First-principles data

Q: What does mBEEF give for Ga at the Al position (12-fold site) in tetragonal Al4Co (space group I4/mmm) (1 of 36 replaced)?
A: The DOS within ~0.4 eV of EF is 0.404 states/eV per atom.

Task: estimate the SG4 result for orthorhombic Zn2RhIr2Y3Mg(010) surface (space group Amm2) (18.5 Å thick layer).
Answer: DOS within ~0.2 eV of EF 0.452 states/eV per atom

Task: estimate the r²SCAN result for a neutral O interstitial in orthorhombic MoReV2S8 (space group Pmm2) (relative to the pure elements, supercell of 24 atoms) (remark: doubtful: it includes the strain energy of another functional's geometry).
Answer: formation energy 1.8 eV

Q: What does HSE06 give for Cd at the Au position (next to 5 Au and 6 Cu) in orthorhombic Cu5Au6 (space group Immm) (1 of 18 replaced)?
A: The substitutional energy is -0.2 eV.

Q: What does PBEsol+DMFT give for the (110) surface of Ti2FeCoSb2 (space group I-42d) (8.3 Å film)?
A: The largest persistent d-electron local moment in the paramagnet is 1.365 μ_B, the max. instantaneous d moment is 2.064 μ_B and the quasiparticle mass enhancement factor m*/mb is 1.934.

Task: estimate the HSE06 result for Ti at the Mn position in cubic Mn4MoV (space group F-43m) (1 of 16 replaced).
Answer: DOS within ~0.4 eV of EF 0.767 states/eV per atom

Q: What does HSE12 give for a neutral Ag-on-Ga antisite defect in rhombohedral GaAg2Ba4 (space group R-3m) (cell size N_atoms = 28)?
A: The DOS within ~0.4 eV of EF is 0.619 states/eV per atom.

Task: estimate the OFR2 result for a neutral Y vacancy defect (next to 4 Se and 2 Te) in tetragonal Y2TeSe (space group P4mm) (relative to the pure elements, supercell of 32 atoms) (remark: doubtful: it includes the strain energy of another functional's geometry).
Answer: formation energy 1.2 eV

Task: estimate the r2SCAN+rVV10 result for the (100) surface of Ni2HfGe2 (space group I4/mmm) (5.7 Å film).
Answer: work function Φ 4.7 eV

Q: What does HSE06 give for Pb at the Pt position in rhombohedral Pt3Y8PSe4 (space group R-3m) (1 of 6 replaced)?
A: The DOS within ~0.4 eV of EF is 0.481 states/eV per atom.

Q: What does MACE-MPA-0 (machine-learned potential) give for rhombohedral Al4CuNi2 (space group R-3m) (remark: without LO-TO splitting)?
A: The ω_max(Γ) is 338 cm^-1.

Task: estimate the MS1 result for a neutral S vacancy (site 1 of 5) in Hf2Zr2TaS10 (space group P-3m1) (45-atom cell, from the pure elements) (remark: doubtful: it includes the strain energy of another functional's geometry).
Answer: formation energy 3.3 eV

Task: estimate the HLE17 result for tetragonal TiHf2O6(001) surface (space group P42/mnm) (14.0 Å thick layer).
Answer: calculated VBM–CBM gap 2.6 eV

Q: What does optB86b-vdW give for In at the Al position (14-fold site) in tetragonal Al3Fe4Si (space group P4/mmm) (1 of 12 replaced) (remark: doubtful: it includes the strain energy of another functional's geometry)?
A: The substitutional energy is 2.0 eV.

Task: estimate the HSE06+D3(BJ) result for a sheet of Hf5S8Se2 (space group C2/m) (1 layer).
Answer: calculated direct gap Eg,dir 1.936 eV

Q: What does MACE-MPA-0 (machine-learned potential) give for O at the C position in GaTa2C MAX phase (space group P63/mmc) (1 of 8 replaced)?
A: The substitutional energy is -1.1 eV.

Q: What does revTPSS give for the (111) surface of Rb2ReBr6 (space group Fm-3m) (12.1 Å film) (remark: not the ground state)?
A: The ionisation energy is 5.5 eV.

Task: estimate the PBEsol result for the (100) surface of UAsS (space group P4/nmm) (9.5 Å film).
Answer: work function Φ 3.7 eV

Task: estimate the r2SCAN+D3(BJ) result for trigonal La2AsBr2 (space group P-3m1).
Answer: a-axis length 4.313 angstrom, c 10.04 angstrom, volumetric mass density 5.262 g cm⁻³, ⟨dNN⟩ 3.039 angstrom and avg. distance from As to its 6 NNs 3.006 angstrom

Q: What does DD-RSH-CAM give for rhombohedral Be2H4BNO3F2 (space group R3)?
A: The calculated largest energy gap near the Fermi level is 11.43 eV and the calculated HOMO-LUMO energy gap ΔEHL is 11.43 eV.
Experiment gives Be2H4BNO3F2 (R32) an optical gap of 8.12 eV (UV absorption edge).

Task: estimate the r²SCAN result for a neutral Fe-on-Co antisite in FeCoNi2 (space group P4/mmm) (32-atom cell).
Answer: DOS within ~0.4 eV of EF 0.557 states/eV per atom, near-EF spin polarization -51.73 %, total spin magnetic moment of the cell 47.88 μ_B and largest on-site spin moment 2.966 μ_B

Q: What does PBEsol give for a neutral N vacancy (site 1 of 3) in PbN3Cl (space group P21/m) (40-atom cell, from the pure elements) (remark: doubtful)?
A: The formation energy is 0.4 eV.

Q: What does HLE17 give for orthorhombic RbCsBr2F2 (space group Cmcm)?
A: The electron effective mass is 2.66 m₀.

Q: What does SevenNet-0 (machine-learned potential) give for orthorhombic Ge2TiSiO8 (space group Pmmm)?
A: The ΔEf is -2.2 eV atom⁻¹.

Q: What does WC give for rhombohedral BiCs6SbTe6 (space group R3m) (remark: doubtful: it includes the strain energy of another functional's geometry)?
A: The ΔEf is -0.9 eV atom⁻¹.

Task: estimate the r²SCAN result for trigonal Al2In2AsSb3(11-20) surface (space group P3m1) (11.0 Å thick layer).
Answer: ⟨dNN⟩ 2.623 angstrom, geometric slab thickness excluding atomic radii 9.747 angstrom and shortest interatomic distance d_min 2.394 angstrom

Q: What does PBEsol give for orthorhombic WNbTaSi6 (space group Fmm2)?
A: The B0 is 202 GPa.

Task: estimate the vdW-DF2 result for Ba3Ti2O6 (space group I4/mmm).
Answer: DOS within ~0.4 eV of EF 0.470 states/eV per atom

Task: estimate the HSEsol result for Br at the F position (2-fold site) in beta-YF3-type YbF3 (1 of 24 replaced) (remark: doubtful: the result may owe much to the strain of another method's geometry; 4f levels left out).
Answer: calculated largest energy gap near the Fermi level 6.065 eV and calculated HOMO-LUMO energy gap ΔEHL 6.065 eV

Q: What does r2SCAN+SOC give for Zn at the Ga position in hexagonal Ga2Rh3Ca (space group P6/mmm) (1 of 12 replaced)?
A: The DOS within ~0.4 eV of EF is 0.561 states/eV per atom.

Task: estimate the SevenNet-0 (machine-learned potential) result for tetragonal Al5CuIr4(101) surface (space group P4/mmm) (8.8 Å thick layer).
Answer: surface energy per unit area 2.2 J m-2

Task: estimate the PET-OMat-S (machine-learned potential) result for Zn at the Si position in tetragonal CuAgSrSi2 (space group I-4m2) (1 of 10 replaced).
Answer: substitutional energy 0.4 eV